HSE06 predicts that the (10-10) surface of LaScNi2Sn2 (P-3m1) (15.3 Å film) has a computed band gap of 0.0 eV.

HISS gives the (11-20) surface of Sc2PAs (R-3m) (3.8 Å film) a computed band gap of 1.8 eV.

HSE06 gives a SnGeSi4(100) slab (I-4m2) (4.0 Å film with H-terminated surfaces) a computed band gap of 2.2 eV.

r²SCAN gives the (001) surface of Ti6AuGa5 (Immm) (17.7 Å film) a computed band gap of 0.0 eV.

r2SCAN+D3(BJ)-ATM gives a BeZn3S2Se2(11-20) slab (R3m) (slab thickness = 9.5 Å) a computed band gap of 2.9 eV.

LDA predicts that ordered MgPbTe0.75S0.25Se (P1) has a computed band gap of 0.6 eV.

HSEsol gives a MgLa2(110) slab (P4/mmm) (slab thickness = 5.3 Å) a computed band gap of 0.0 eV.

HSE06 gives a ZrPbO4(110) slab (I4_1/a) (slab thickness = 3.7 Å) a computed band gap of 2.5 eV.

HSE12s gives a La4YGa5(101) slab (P4/mmm) (slab thickness = 7.2 Å) a computed band gap of 0.0 eV.

HSE06 predicts that CsKC2 (Pnma) has a computed band gap of 4.8 eV.

HISS+SOC gives a film, in (100) orientation, of SrAu2Al2 (film thickness ~9 Å, plane indexed on the ordered lattice, Ge replacing the outermost Al atoms) a computed band gap of 0.0 eV.

HSEsol predicts that ordered Zr0.5Ti0.5O2 (I4_1md) has a computed band gap of 3.9 eV. Experimentally, Zr0.5Ti0.5O2 (alloy, Pbcn) has a band gap of 3.65 eV (diffuse reflectance at room temperature).

HSE12s gives a film, in (110) orientation, of MoMnAs (film thickness ~8 Å, plane indexed on the ordered lattice, Fe replacing the outermost Mn atoms) a computed band gap of 0.0 eV.

HSE12s gives LaYAu2Ge2 (Imm2) a computed band gap of 0.0 eV.

HSE06 gives the (010) surface of FeBi2F8 (C2/m) (7.3 Å film) a computed band gap of 2.9 eV.

GGA-PBEsol predicts that a Ca5Ag4Zn(101) slab (P4/mmm) (slab thickness = 14.3 Å) has a computed band gap of 0.0 eV.